MoSSe, 2D form, -0.75% uniaxial strain in its plane, at right angles to a shortest lattice vector | r2SCAN+rVV10 | calculated band gap: 1.85 eV
monoclinic Ga2AlN3 [Cm, monoclinic] | DFT (LDA) | calculated band gap: 2.71 eV; vs experiment: Ga2AlN3 (alloy, P63mc): band gap 4.09 eV (film, photoluminescence peak)
orthorhombic Mg2Cd3S4Se [Imm2, orthorhombic] | HSE06@PBE | calculated band gap: 1.29 eV
tetragonal InAlP2 [P-4m2, tetragonal], -0.8% biaxial strain in the (001) plane | GW (G₀W₀@PBE) | calculated band gap: 2.15 eV; vs experiment: In0.5Al0.5P (zincblende random alloy, F-43m): smallest direct gap 2.6 eV (film, low-temperature optical absorption)
NaSb [P4/mmm], on the lattice of NaBi | PBE+D3 | calculated band gap: 0.00 eV; vs experiment: unstrained NaSb (P21/c): band gap 0.82 eV
InGaScAlO6 [Cm] | hybrid DFT (HSE06) | calculated band gap: 4.25 eV
W2Mo2S5Se3, 2D form, +1.2% uniaxial strain in its plane, at right angles to a shortest lattice vector | HSE06@PBE | calculated band gap: 2.06 eV
trigonal WHfSSe3 [P3m1, trigonal] | DFT (r2SCAN) | calculated band gap: 0.00 eV
monoclinic GaAl3As4 [Pm, monoclinic] | B3LYP | calculated band gap: 2.25 eV; vs experiment: Ga0.25Al0.75As (alloy, F-43m): band gap 2.0 eV (300 K, indirect, Schottky barrier photoresponse)
orthorhombic NbRuCo [Imma, orthorhombic], +1% biaxial strain in the (100) plane | DFT-PBEsol | calculated band gap: 0.00 eV
SiO2 [P6222], +3% shear strain between [11-20] and [1-100] | DFT-PBE | calculated band gap: 5.54 eV; vs experiment: unstrained SiO2 (hexagonal, P3121): band gap 8.9 eV (direct)
HgMnS2 [P3m1] | HSE03 (remark: not the ground state) | calculated band gap: 0.84 eV
Ge2SSe [Pmn21], +1.2% shear strain between [100] and [001] | rVV10 | calculated band gap: 0.98 eV; vs experiment: unstrained Ge2SSe (alloy, Pnma): band gap 1.28 eV (optical absorption)
cubic LaAlO3 [Pm-3m, cubic], -1.5% uniaxial strain along [110] | PBE+D4 | calculated band gap: 3.39 eV; vs experiment: unstrained LaAlO3 (amorphous): band gap 5.6 eV
W3MoC4 [Imm2], +0.75% uniaxial strain along [100] | optB88-vdW | calculated band gap: 0.00 eV
tetragonal CoNi3 [P4/mmm, tetragonal] | WC | calculated band gap: 0.00 eV
monoclinic LuAlTa2O8 [P2, monoclinic] | r2SCAN0 | calculated band gap: 6.42 eV
rhombohedral Mg2Ge2N3Cl3 [R3, rhombohedral], +3.6% biaxial strain in the (10-10) plane, other dimensions held | hybrid DFT (HSE06) | calculated band gap: 2.88 eV
ZrAg5Sn2 [Pmm2], -2% biaxial strain in the (100) plane | DFT (r2SCAN) | calculated band gap: 0.00 eV
trigonal Y2Al5BN8 [P3m1, trigonal], at 9 GPa | DFT-PBE | calculated band gap: 1.68 eV
trigonal Ca3SiTe [P3m1, trigonal], on the lattice of Ca3SiSe | DFT (r2SCAN) | calculated band gap: 0.71 eV
wurtzite ZnS, -2.4% biaxial strain in the (0001) plane | DFT (r2SCAN) | calculated band gap: 2.59 eV; vs experiment: unstrained ZnS (2H, P63mc): band gap 3.91 eV (2 K, gap at Gamma)
cubic BaBi3 [Pm-3m, cubic] | PW91 | calculated band gap: 0.00 eV
rock-salt NaF, -2% biaxial strain in the (111) plane | PBE0@PBE | calculated band gap: 9.15 eV; vs experiment: unstrained NaF (Fm-3m): band gap 11.5 eV